Computed values

1. potassium niobium sulfide (KNbS3) (Amm2): GGA-PBEsol cell volume per atom 22.9 Å^3/atom
2. lead mercury sulfide (PbHg4S5) (I4/mmm), at 0.5 GPa: PET-OMat-S (machine-learned potential) cell volume per atom 22.6 Å^3/atom
3. MgCu2-type YNi2: r²SCAN (remark: without LO-TO splitting) top zone-centre optical mode 251 cm^-1
4. InAl2P2Sb (Cm): mBEEF (remark: doubtful) directionally averaged hole effective mass (harmonic mean) 0.259 m0
5. titanium vanadium oxide (TiVO4) (Pmc2_1): SevenNet-0 (machine-learned potential) (remark: without LO-TO splitting) top zone-centre optical mode 916 cm^-1
6. Mn4CoPdNi2 (Cmmm), at 10 GPa: GGA-PBEsol magnetization M 0.10 μB per atom
7. C8H10ClN3O (P-1), at 0.5 GPa: rVV10 cell volume per atom 9.6 Å^3/atom [measured: C8H10ClN3O (P-1) at ambient pressure: volume 10.06 Å³/atom (150 K, diffraction)]
8. intermetallic CsKMgPb (Ama2): r²SCAN heat of formation -0.23 eV atom⁻¹